Calculated properties

We ran optPBE-vdW on beryllium difluoride [I-42d] and found that its volume is 12.2 Å^3/atom. Measurements on BeF2 (P6222) find a volume of 12.43 Å³/atom (diffraction).
When In2Al2PSb3 [P-4m2] is calculated with PET-OMAD-S (machine-learned potential), the volume is 29.4 Å^3/atom.
When SnSi₂ [I-4m2] ((001) biaxial strain, ε = +1%) is calculated with GFN1-xTB (tight binding), the volume is 25.4 Å^3/atom.
We ran rVV10 on Sr₂SCl₂ [R-3m] and found that its volume is 29.7 Å^3/atom.
When bismuth indate [Cm] is calculated with HSE, the volume is 16.4 Å^3/atom. Experimentally, BiInO3 (Pna21) has a volume of 13.99 Å³/atom (diffraction).
We ran r2SCAN+D4 on Ag₅BrI₄ [I4/mmm] ((110) biaxial strain, ε = +2%) and found that its volume is 28.0 Å^3/atom.
When MgGa2Se4 [P-42m] is calculated with AM05, the volume is 25.3 Å^3/atom.
We ran HSE06+D3(BJ) on WVS₃Se [P3m1] and found that its volume is 17.1 Å^3/atom.
We ran GGA-PBEsol on Zr₂Ti₂PbAs [I4mm] and found that its volume is 19.1 Å^3/atom.
We ran GGA-PBEsol on Fe3PdC [Pm-3m] and found that its volume is 10.8 Å^3/atom.
We ran N12 on VRuCoSi₃ [R3m] ((0001) biaxial strain, ε = +1%) and found that its volume is 13.9 Å^3/atom.
When In2Al3As3Bi2 [R3m] is calculated with GGA-PBEsol, the volume is 28.3 Å^3/atom.